First-principles data

Task: estimate the PBEsol+DMFT result for GaNiMg2O6 (space group R3, No. 146) (+1% equibiaxial strain in (0001), other strain components zero).
Answer: calculated electronic band gap 0.0 eV

Task: estimate the QSGW result for niobium pentoxide (Nb2O5) (space group P-1, No. 2).
Answer: calculated electronic band gap 5.3 eV
In the lab, Nb2O5 (amorphous) shows a band gap of 3.4 eV.

Q: What does evGW0@r2SCAN give for α-carbon tetrafluoride (+1.5% (001) biaxial strain)?
A: The calculated electronic band gap is 15.2 eV.

Task: estimate the r2SCAN+rVV10 result for Mg3La2O6 (space group R3m).
Answer: calculated electronic band gap 1.0 eV

Q: What does revM06 give for lanthanum fluoride (LaF3) (space group P6_3/mmc, No. 194)?
A: The calculated electronic band gap is 12.0 eV.
Experimentally, LaF3 (P-3c1) has a band gap of 10.0 eV (approximate value).

Q: What does GLLB-SC give for yttrium tantalate (YTaO4) (space group P-4m2, No. 115)?
A: The calculated electronic band gap is 4.7 eV.
In experiments on YTaO4 (P2/c), the optical gap is 5.1 eV (at an unstated temperature, from absorption and luminescence, on a powder).

Q: What does HISS+SOC give for GaFeHf4 (space group P4/mcc, No. 124)?
A: The calculated electronic band gap is 0.0 eV.

Q: What does HSE give for ordered Hf0.2Ti0.8W (space group P4/mmm, No. 123)?
A: The calculated electronic band gap is 0.0 eV.

Task: estimate the LDA result for ZnAgTe2 (space group Fdd2, No. 43).
Answer: calculated electronic band gap 0.0 eV

Q: What does HSE give for AgCo2Ru2 (space group I4mm, No. 107) (at the lattice parameters of Ru2Co2Cu) (remark: doubtful: it relaxed to a cell whose proportions differ from the given one's by over 8%)?
A: The calculated electronic band gap is 0.0 eV.

Q: What does r2SCAN0 give for ordered Mg0.5Hg0.25Zn0.25S (space group Cm, No. 8)?
A: The calculated electronic band gap is 3.3 eV.

Q: What does HSE06+D3 give for C10H14O4Pt (space group P-1, No. 2)?
A: The calculated electronic band gap is 3.6 eV.

Q: What does GGA-PBEsol give for CuFeBr2I2 (space group P1)?
A: The calculated electronic band gap is 0.4 eV.

Task: estimate the r²SCAN result for ZrCr2Pd9 (space group P4/mmm).
Answer: calculated electronic band gap 0.0 eV

Q: What does r2SCAN+rVV10 give for ordered NaTlAs0.75P0.25 (space group P1, No. 1)?
A: The calculated electronic band gap is 0.0 eV.

Q: What does WC give for GaSc3O6 (space group R3, No. 146)?
A: The calculated electronic band gap is 4.2 eV.